First-principles data

TlGaSe2 (I222), +2% uniaxial strain along [010] by PBE => volume 28 Å^3/atom; vs measured: unstrained TlGaSe2 (I4/mcm): volume 26.01 Å³/atom (diffraction)